{"formula": "zincblende Ge₀.₅Si₀.₅", "xc": "a fit to the RPA's screening (on r2SCAN's bands)", "inverse range of the screening [Å⁻¹]": 1.22}
{"formula": "hexagonal CoH", "sg": "P6₃/mmc", "measured": "CoH (Fm-3m): ordered moment 1.3 μB (powder, for Co)", "xc": "PBE", "largest atomic moment [μB]": 1.26, "magnetisation [T]": 1.18, "size of the spin polarisation at Fermi level [%]": 71, "lead of parallel spins over the best other order [meV per magnetic atom]": 48}
{"formula": "Ba5PdGaPb", "sg": "Fmmm", "xc": "r2SCAN", "largest atomic moment [μB]": 0.04}
{"formula": "trigonal Bi₄GeTe₇", "sg": "P3̄m1", "measured": "density 7.638 g/cm³ (trigonal, from X-ray cell)", "xc": "rev-vdW-DF2", "density [g/cm³]": 7.45, "energy above competing phases [meV/atom]": 2}
{"formula": "rhombohedral Pd₁₂CoB₆", "sg": "R3̄", "xc": "r2SCAN", "energy of formation [eV per atom]": -0.10}
{"formula": "tetragonal BiCaLi", "sg": "P4/nmm", "xc": "HSE06", "calculated least direct gap [eV]": 1.35}
{"formula": "hexagonal Be₃CuK₂P₃", "sg": "P6₃mc", "xc": "r2SCAN+rVV10", "shear modulus [GPa]": 39, "Young's modulus [GPa]": 97}
{"formula": "tetragonal Ir₅NiSc₂B", "sg": "I4mm", "xc": "r2SCAN", "energy of formation [eV per atom]": -0.77}
{"formula": "orthorhombic Mn₂CuO₄", "sg": "Imma", "measured": "Mn2CuO4 (Fd-3m): volume 10.25 Å³/atom (diffraction)", "xc": "r2SCAN", "volume [Å³ per atom]": 10.3}
{"formula": "delta′-Ti2N", "sg": "I41/amd", "measured": "Ti2N (P42/mnm): formation enthalpy -397.4 kJ/mol (handbook value quoted as experimental)", "xc": "PBE", "energy of formation [eV per atom]": -1.30}
{"formula": "tetragonal MgLa₂Sb₄", "sg": "P4̄m2", "xc": "r2SCAN+rVV10", "density [g/cm³]": 6.13, "energy above competing phases [meV/atom]": 30, "cohesive energy [eV/atom]": 4.05, "states at Fermi level [per eV per atom]": 0.22}
{"formula": "cubic CrGaRb₂Cl₆", "sg": "Fm3̄m", "xc": "r2SCAN+U", "calculated least direct gap [eV]": 1.43}